Calculated properties

With GW (G₀W₀@PBE), we obtain for cubic BePS4Y3 [P-43m, No. 215] (-4.5% (001) biaxial strain) a theoretical band gap of 2.13 eV. Calculations on MgIr6Ga6 [P6/mmm] with PBEsol yield a volume of 15.6 Å³/atom. Calculations on cubic AlLaO6PbTi [F-43m, No. 216] with PBEsol yield a bulk modulus of 197 GPa. Calculations on trigonal ordered In0.25Ga0.75Se0.5S0.5 [P3m1, No. 156] with LDA yield a hole mass (harmonic mean over directions) of 0.229 m_e. With GFN1-xTB (tight binding), we obtain for CuPt-ordered Ga0.5Al0.5As a volume of 22.8 Å³/atom. Calculations on trigonal C6Ta4VW [P3m1, No. 156] (-1.2% (0001) biaxial strain) with PET-MAD-S 1.6 (machine-learned potential) yield an energy relative to the unstrained cell of 4.052 meV/atom and a mean in-plane stress, positive in tension of -5.026 GPa. Calculations on tetragonal AsF5 [I4/m, No. 87] (1 GPa) with PBE+D3(BJ) yield a theoretical smallest direct gap of 3.817 eV. With LDA, we obtain for hexagonal CrS4Ta [P-6m2, No. 187] (+4.5% (0001) biaxial strain) a density of states within about 0.2 eV of the Fermi level of 0.617 states/eV per atom. Calculations on Ruddlesden-Popper O4SnSr2 [I4/mmm, No. 139] (+2.4% (100) biaxial strain) with PBE yield a hole mass (harmonic mean over directions) of 1.444 m_e, an energy relative to the unstrained cell of 12.51 meV/atom and a mean in-plane stress, positive in tension of 5.104 GPa. Calculations on monoclinic ordered Si0.5Ge0.5O2 [P21/c, No. 14] (+1.5% (001) biaxial strain) with PET-OMat-S (machine-learned potential) yield an energy relative to the unstrained cell of 4.960 meV/atom and a mean in-plane stress, positive in tension of 5.761 GPa. With HSE06@PBE, we obtain for cubic F6K2Sn [Fm-3m, No. 225] a theoretical band gap of 7.93 eV. With PBEsol, we obtain for trigonal C4Nb3Zr3 [P3m1, No. 156] a density of states within about 0.2 eV of the Fermi level of 0.608 states/eV per atom. With PBEsol, we obtain for orthorhombic AlC2Mn2 [Cmmm, No. 65] a density of states within about 0.2 eV of the Fermi level of 0.703 states/eV per atom, a spin polarisation near the Fermi level of -2.43 % and a largest spin moment on one atom of 0.261 μB. Calculations on monoclinic Hf2LaO7Sc [C2, No. 5] (under uniaxial strain of -0.8% in the [010] direction) with PBEsol yield a longest distance from O to its first shell of neighbours of 2.281 Å and a mean transverse strain of 0.139 %. Calculations on orthorhombic BiCl2N2Sb [Cmmm, No. 65] with PBE yield a density of 5.832 g/cm³, a mean distance to the nearest neighbour of 2.365 Å, a lattice constant a of 7.306 Å, a lattice constant b of 10.24 Å, a lattice constant c of 3.272 Å and a mean distance from the Sb site to its 4 nearest neighbours of 2.109 Å. With RPBE, we obtain for AuAg3Sn4 [P2/m] an energy of formation of -0.02 eV/atom. Calculations on hexagonal Co3Ge2Nb3Si [P-62m, No. 189] ((10-10)-plane biaxial strain: -3%, cell clamped out of plane) with PBE yield a net moment of 0.15 μB/atom. Calculations on cubic ordered Ga0.5Al0.5Ru [Fm-3m, No. 225] (at the lattice parameters of GaNi2Al) with r2SCAN (remark: without LO-TO splitting) yield a top optical phonon of 399 cm-1. With GLLB-SC, we obtain for tetragonal ordered BaZr0.5Ti0.5O3 [P4/mmm, No. 123] (+2% (110) biaxial strain) a mean electron mass of 0.91 m_e. With PBE, we obtain for cubic FHY [F-43m, No. 216] (4 GPa) a lowest optical phonon at the zone centre (negative if imaginary) of 309.5 cm⁻¹. Calculations on rhombohedral InN5Sc3Y [R3m, No. 160] with PBEsol (remark: doubtful: it includes the strain energy of another functional's geometry) yield an energy of formation of -1.56 eV/atom. Calculations on trigonal In2NP [P3m1, No. 156] with LDA yield a theoretical band gap of 0.00 eV. With LDA, we obtain for tetragonal CO2Ti2 [I-4m2, No. 119] a theoretical smallest direct gap of 0.812 eV. Calculations on orthorhombic MgMn2Se3 [Cmcm, No. 63] (-1.5% (001) biaxial strain) with PBE yield a largest spin moment on one atom of 3.990 μB, an energy relative to the unstrained cell of 3.627 meV/atom and a mean in-plane stress, positive in tension of -1.902 GPa. Calculations on cubic GaInLiPt [F-43m, No. 216] (at the lattice parameters of LiPtAgGa) with PBE (remark: without LO-TO splitting) yield a top optical phonon of 330 cm-1. Calculations on 2H-AsGa with GFN1-xTB (tight binding) yield a bulk modulus of 56 GPa. As measured, AsGa (cubic, F-43m) has a bulk modulus of 75 GPa. With PET-OMat-S (machine-learned potential), we obtain for rhombohedral CoGe2RuSi2 [R-3m, No. 166] a bulk modulus of 142 GPa. With PET-OMat-S (machine-learned potential), we obtain for orthorhombic NiPdV [Imm2, No. 44] an energy of formation of -0.22 eV/atom. Calculations on rhombohedral CNb2O [R-3m, No. 166] (under uniaxial strain of +2% in the [1-100] direction) with PBE yield a density of states within about 0.2 eV of the Fermi level of 0.302 states/eV per atom and a mean Fermi velocity of 7.123 10⁵ m/s. Calculations on cubic AgCl6CsKSc [F-43m, No. 216] with PBE yield a hole mass (harmonic mean over directions) of 0.926 m_e. Calculations on alpha-Sn [Fd-3m, No. 227] with PBE yield a volume of 36.8 Å³/atom. Experimentally, it has a volume of 34.19 Å³/atom (diffraction). With PBE, we obtain for InAl2N3 [Immm] a density of 5.786 g/cm³, a mean distance to the nearest neighbour of 2.059 Å, a lattice constant a of 3.018 Å, a lattice constant b of 4.371 Å, a lattice constant c of 9.174 Å and a mean distance from the In site to its 6 nearest neighbours of 2.249 Å.